First-principles data

* B2 AuZn [Pm-3m], -0.8% biaxial strain in the (001) plane: GGA-PBEsol volume 15 A^3/atom; vs lab value: unstrained AuZn (Pm-3m): volume = 15.48 Å³/atom (diffraction)
* AuCuAl2 [#156]: r²SCAN elastic stiffness constant C33 226.4 GPa, elastic stiffness constant C44 37.10 GPa, orientationally averaged unscreened plasma frequency 6.717 eV, in-plane Drude plasma frequency 6.785 eV, c-axis Drude plasma frequency 6.579 eV, direction-averaged ρλ 11.62 10⁻¹⁶ Ω m²
* Ta3NbC4 [#221]: PET-MAD-S 1.6 (machine-learned potential) formation energy per atom -0.7 eV atom⁻¹
* NaN3 [R-3m]: r²SCAN volume 14 A^3/atom
* Al2PN [#115]: LAK average DOS within approximately ±0.4 eV of the Fermi level 0.088 states/eV per atom
* Pd2CuAu [#156], on the lattice of Pd2CuIn: optB88-vdW avg. Fermi velocity vF 3.456 10⁵ m/s
* Pt7Sb [#225]: PET-OMAD-S (machine-learned potential) volume 16 A^3/atom
* CaF2 (calcium fluoride) [#225], +4.5% biaxial strain in the (001) plane, other dimensions held: GGA-PBEsol energy difference ΔE with respect to the unstrained lattice 29.81 meV per atom, mean in-plane normal stress in the tension-positive convention 7.822 GPa
* SiGe [P-6m2]: r²SCAN hole effective mass (harmonic mean over directions) 0.181 m_e
* NiAs-type SnCu, +2% uniaxial strain along [0001]: SevenNet-0 (machine-learned potential) volume 20 A^3/atom; vs lab value: unstrained SnCu (P63/mmc): volume = 19.33 Å³/atom (diffraction)
* WSiC2 [#156]: PET-MAD-S 1.6 (machine-learned potential) elastic stiffness constant C44 37.71 GPa, ν_VRH 0.354, polycrystalline longitudinal sound velocity 6.290 km/s, transverse elastic wave velocity in the polycrystal 2.986 km/s, θD from elastic constants 444.2 K
* Ga2AlN3 [#119]: GGA-PBEsol elastic stiffness constant C13 151.0 GPa, elastic stiffness constant C33 271.9 GPa, elastic stiffness constant C44 158.3 GPa, ν_VRH 0.261, Vickers hardness (empirical model) 16.51 GPa, polycrystalline longitudinal sound velocity 8.060 km/s
* zinc-blende boron phosphide, +2.4% uniaxial strain along [111]: GGA-PBE volume 12 A^3/atom; vs lab value: unstrained BP (F-43m): volume = 11.77 Å³/atom (diffraction)
* MgCdSe2 [#166]: GGA-PBEsol elastic stiffness constant C33 113.1 GPa, elastic stiffness constant C44 35.90 GPa, ν_VRH 0.274, polycrystalline longitudinal sound velocity 4.507 km/s, transverse elastic wave velocity in the polycrystal 2.516 km/s, θD from elastic constants 300.4 K
* InGa2AlAs4 [#121]: LDA volume 23 A^3/atom
* wurtzite GaN [P63mc]: GGA-PBEsol Hill shear modulus 108.2 GPa, E_VRH 272.5 GPa, elastic stiffness constant C11 346.2 GPa, elastic stiffness constant C12 127.4 GPa, elastic stiffness constant C13 91.80 GPa; vs lab value: shear modulus = 123 GPa (isotropic average of measured elastic constants), Young's modulus = 294 GPa, C11 = 390 GPa (single crystal, 300 K), C12 = 145 GPa (single crystal, 300 K), C13 = 106 GPa (single crystal, 300 K)